Hf2InC in R-3m by vdW-DF-C09 (remark: doubtful: it includes the strain energy of another functional's geometry) → enthalpy of formation -0.76 eV per atom
Nb2Co in #140 by r2SCAN+rVV10 (remark: doubtful: it includes the strain energy of another functional's geometry) → enthalpy of formation -0.11 eV per atom
HfNbSeSTe2 in #156, superlattice, 1/1 stacking by DFT (LDA) → enthalpy of formation -0.90 eV per atom
LuScH2Br4 in #164, superlattice, 2/2 stacking by MS0 (remark: doubtful: it includes the strain energy of another functional's geometry) → enthalpy of formation -1.55 eV per atom
BGe2As in #122 by PET-MAD-S 1.6 (machine-learned potential) → enthalpy of formation 0.06 eV per atom
Ta2Ni3 in #129 by DFT (LDA) (remark: doubtful: it includes the strain energy of another functional's geometry) → enthalpy of formation -0.31 eV per atom
FeCoC in P2/m, 1 + 1 superlattice by vdW-DF (remark: doubtful: it includes the strain energy of another functional's geometry) → enthalpy of formation 0.15 eV per atom
A-La2O3 by DFT (LDA) (remark: doubtful: it includes the strain energy of another functional's geometry) → enthalpy of formation -3.71 eV per atom [expt.: formation enthalpy -1793 kJ/mol (trigonal)]
ZrScCu4Ag6 in #25, superlattice, 1/1 stacking by DFT (r2SCAN) → enthalpy of formation -0.04 eV per atom
ZrNi2Si2 in I4/mmm by DFT (r2SCAN) → enthalpy of formation -0.85 eV per atom
Cs2NiRhS4 in P2/c, 2 + 2 superlattice by DFT (r2SCAN) → enthalpy of formation -0.76 eV per atom
Hf6Ge2N in #162 by hybrid DFT (HSE06) → enthalpy of formation -0.46 eV per atom
epsilon-Cu3Sn in #59 by AM05 (remark: doubtful: it includes the strain energy of another functional's geometry) → enthalpy of formation -0.03 eV per atom [expt.: formation enthalpy -32.8 kJ/mol, or -0.085 eV/atom (orthorhombic Cu3Ti type)]
Pd2AgHg in #123 by DFT (LDA) (remark: doubtful: it includes the strain energy of another functional's geometry) → enthalpy of formation -0.14 eV per atom
NaCuMnTeSe in #156, superlattice, 1/1 stacking by DFT (r2SCAN) → enthalpy of formation -0.73 eV per atom
KRbBr2F2 in #67, superlattice, 2/2 stacking by hybrid DFT (HSE06) → enthalpy of formation -1.88 eV per atom
Ca6SnGeO2 in P4/mmm, 1 + 1 superlattice by hybrid DFT (HSE06) → enthalpy of formation -1.65 eV per atom
TaNbWAl in #123, superlattice, 4/4 stacking by DFT-PBEsol → enthalpy of formation -0.11 eV per atom
LaScZr2P4 in #11, superlattice, 2/2 stacking by PET-OMat-S (machine-learned potential) → enthalpy of formation -1.43 eV per atom
Sc6Ru4FeCo in P4/mmm, 1 + 1 superlattice by AM05 (remark: doubtful: it includes the strain energy of another functional's geometry) → enthalpy of formation -0.36 eV per atom
CaCoRuSiGe in #99, superlattice, 1/1 stacking by DFT (r2SCAN) → enthalpy of formation -0.55 eV per atom
Ti2Si in #140 by DFT-PBEsol → enthalpy of formation -0.73 eV per atom
SnSi4C in Cm by hybrid DFT (HSE06) (remark: doubtful: it includes the strain energy of another functional's geometry) → enthalpy of formation 0.32 eV per atom
D023 ZrAl3 by r2SCAN+rVV10 → enthalpy of formation -0.53 eV per atom [expt.: formation enthalpy -206 kJ/mol, or -0.535 eV per atom (at 298 K, by solution calorimetry)]
Hf2Ru2SiGe in #187, superlattice, 1/1 stacking by AM05 → enthalpy of formation -0.66 eV per atom
Ti6AgAu in #200, superlattice, 1/1 stacking by AM05 (remark: doubtful: it includes the strain energy of another functional's geometry) → enthalpy of formation -0.22 eV per atom
Cd4SeTe3 in R3m by MACE-MPA-0 (machine-learned potential) → enthalpy of formation -0.52 eV per atom
Zr2B in #166 by DFT (r2SCAN) → enthalpy of formation -0.51 eV per atom
MnPt4Ni3 in #139 by PET-OMat-S (machine-learned potential) → enthalpy of formation -0.21 eV per atom
PtCu3 in I4/mmm by DFT (r2SCAN) → enthalpy of formation -0.16 eV per atom [expt.: PtCu3 (Pm-3m): formation enthalpy -43.19 kJ/mol (powder, direct synthesis calorimetry)]
TaNbS4 in #156, superlattice, 4/4 stacking by optB86b-vdW (remark: doubtful: it includes the strain energy of another functional's geometry) → enthalpy of formation -1.20 eV per atom
CuInSeS in #24, superlattice, 1/1 stacking by DFT (r2SCAN) → enthalpy of formation -0.60 eV per atom